Simulation summary

indium gallium oxide (InGaO3) (Cmc21) by DD-r2SCANH -> optical absorption threshold at 10 per micron 5.266 eV, 589 nm reflectivity 8.669 %, refractive index at a wavelength of 589 nm 1.835, extinction coefficient at 589 nm 0.000, refractive index at a wavelength of 193 nm 2.060, extinction coefficient at 193 nm 0.325
AuInTe4 (P-1) by MACE-MPA-0 (machine-learned potential) -> Hill shear modulus 13.26 GPa, aggregate Young's modulus Y (VRH) 34.70 GPa, isotropic Poisson ratio (VRH) 0.309, speed of sound (longitudinal, polycrystalline) 2.541 km/s, shear sound speed (polycrystalline) 1.336 km/s, Debye temperature from elastic constants 142.2 K
A15 Nb3Sn by GGA-PBEsol -> volume per atom 18.1 Å³/atom [experiment: volume 18.64 Å³/atom (diffraction)]
strontium lanthanum copper selenide (SrLaCuSe3) (P21/m), (010) facet, 10.3 Å thick film by SG4 (remark: doubtful: it includes the strain energy of another functional's geometry) -> γ_surf 0.72 J/m2